According to rev-vdW-DF2, CuBr2 (C2/m, No. 12) has a volume of 24.9 Å³ per atom. Experimentally, it has a volume of 25.58 Å³/atom (293 K, diffraction).

At the PBEsol+D3(BJ) level, Be3CdS4 (P-43m, No. 215) shows an energy of formation of -0.96 eV per atom.

At the HSE06 hybrid DFT level, CdGePAs (Pc, No. 7) shows an energy relative to the Cc order of 1.575 meV/atom.

At the DD-RSH-CAM level, C10H8N2O2Te (P-1, No. 2) shows a calculated smallest direct gap of 4.020 eV.